Computed values

According to r2SCAN, Br6CdCs2Pb (P4/mmm, tetragonal) has a lattice constant a of 5.800 Å, a lattice constant c of 11.34 Å, a density of 4.635 g/cm³, a mean distance to the nearest neighbour of 3.039 Å, a shortest distance from Cd to its first shell of neighbours of 2.674 Å and a longest distance from Cd to its first shell of neighbours of 2.900 Å.
At the PBE+D3(BJ) level, Rb2Na2OBr2 (I4/mmm) shows a formation energy of -1.48 eV per atom.
At the LDA level, AlInO3 (R3m, rhombohedral) (keeping the GaAlO3 lattice) shows a computed band gap of 0.58 eV.
Experimentally, unstrained Se2Si (bulk chain structure of edge-sharing tetrahedra, Ibam) has a highest zone-centre phonon of 515 cm⁻¹ (Raman). At the rev-vdW-DF2 level, orthorhombic Se2Si (biaxially strained by -1.5% in the (001) plane) (remark: without LO-TO splitting) shows a highest zone-center phonon of 483 cm⁻¹.
According to CHGNet 0.3.0 (machine-learned potential), CdZnSSe (Pmm2) (+1.2% uniaxial strain along [010]) has a volume of 24.8 Å³ per atom.
When unstrained ClLi (NaCl structure, Fm-3m) is measured, the band gap is 9.5 eV (approximate value). According to HSE06@PBE, rock-salt ClLi (Fm-3m, cubic) (biaxially strained by +2% in the (001) plane) has a computed band gap of 7.61 eV.
According to MACE-MPA-0 (machine-learned potential), ordered Ta0.25Nb0.75N (Pmmm, orthorhombic) has a volume of 11.1 Å³ per atom.
According to AM05, NbO8Ta2W (C2/m, monoclinic) has a computed band gap of 0.00 eV.